DFT results

When YZnAsS in R-3m, #166 (in the unit cell of YZnPS) is calculated with r2SCAN+D3(BJ), the lowest Γ-point phonon frequency excluding acoustic modes (imaginary reported as negative) is 41.09 cm-1.
When ordered Cd0.25Zn0.75Te in R3m, #160 (uniaxially strained by +4.5% along [11-20], zero transverse strain) is calculated with TM, the calculated minimum direct band gap is 1.024 eV.
When Na2CuPS4 in I-4 is calculated with PBEsol, the me* is 0.31 m₀.
When the molybdenum vanadium nitride MoVN in P3m1, #156 is calculated with LDA, the average volume per atom is 11 Å³/atom.
We ran PBEsol on the lithium calcium silver bromide LiCa2AgBr6 in R3, #146 (uniaxially strained by +4.5% along [1-100], zero transverse strain) and found that its E_strained − E_unstrained is 6.447 meV atom⁻¹ and its axial stress under uniaxial loading (tensile positive) is 1.595 GPa.
When the Sr-Mg-Ga compound SrMgGa4 in P-6m2, #187 is calculated with rMS-RPBEl, the average volume per atom is 22 Å³/atom.
We ran PBEsol+D3 on Na4AuHCl2 in P2/m, #10 and found that its E_form is -0.9 eV per atom.
When the magnesium aluminum selenide MgAl2Se4 in P-42m, #111 is calculated with PET-MAD-S 1.6+D3(BJ) (machine-learned potential), the bulk elastic modulus is 46 GPa.
We ran GAM on the scandium aluminum nitride ScAl2N3 in I-4m2, #119 (remark: doubtful) and found that its hole effective mass mh* harmonically averaged over directions is 1.915 m₀.
When the cesium chloride CsCl2 in I4/mmm, #139 (-1.5% strain applied along the [100] axis) is calculated with PBEsol, the static k value is 9.
When the sodium strontium phosphide NaSrP in F-43m, #216 is calculated with PBEsol (remark: doubtful), the hole effective mass mh* harmonically averaged over directions is 1.212 m₀.
We ran HSE06 on ordered AgTe0.5S0.5 in Cmc2_1, #36 (remark: without LO-TO splitting) and found that its highest-frequency Γ mode without LO–TO splitting is 311 cm-1.
We ran PBEsol on the magnesium zinc oxide MgZn2O3 in I4/mmm, #139 (under biaxial strain of +2.25% in the (001) plane, other dimensions fixed) and found that its calculated minimum direct band gap is 2.376 eV. Experimentally, MgZn2O3 (alloy, P63mc) has a band gap of 3.99 eV (film, optical transmission).
When CuAsS in P-3m1, #164 (in the unit cell of CuAsSe) is calculated with LDA, the average DOS within approximately ±0.2 eV of the Fermi level is 0.298 states/eV per atom.
When ordered Mg0.75Zn0.25O in R-3m, #166 (-1.6% strain applied along the [1-100] axis) is calculated with rigid-ion Morse (force field), the average volume per atom is 9 Å³/atom.
We ran HISS on the Cr-Mo-Ru compound CrMo3Ru2 in R-3m, #166 (+1.2% isotropic strain within the (11-20) plane) and found that its average volume per atom is 14 Å³/atom.
We ran PBEsol on the Sc-Ta compound ScTa3 in P6_3/mmc, #194 and found that its average volume per atom is 19 Å³/atom.
When the cesium gallium telluride CsGaTe2 in P4_2/m, #84 is calculated with PBEsol, the polycrystalline longitudinal sound velocity is 1.707 km/s, the vt (polycrystal) is 0.909 km/s and the ΘD (elastic) is 81.13 K.
We ran HSE06 on the sodium actinium yttrium sulfide Na2AcYS4 in P2/m, #10 (at p = 6 GPa) and found that its lowest Γ-point phonon frequency excluding acoustic modes (imaginary reported as negative) is 60.74 cm-1.
When the Ta-Zn compound TaZn3 in P4/mmm, #123 is calculated with r2SCAN+SOC, the average volume per atom is 15 Å³/atom.
When Ca2SiGeO6 in Fm-3m is calculated with HSE06, the calculated band gap is 4.1 eV.
When NaBaScWO6 in F-43m, #216 is calculated with PBEsol, the E_form is -2.8 eV per atom.
We ran r2SCANh on ordered GaSe0.5S0.5 in P3m1, #156 and found that its calculated minimum direct band gap is 2.344 eV.
We ran LAK on Ta4SnC2P in P-6m2 and found that its average DOS within approximately ±0.2 eV of the Fermi level is 0.388 states/eV per atom.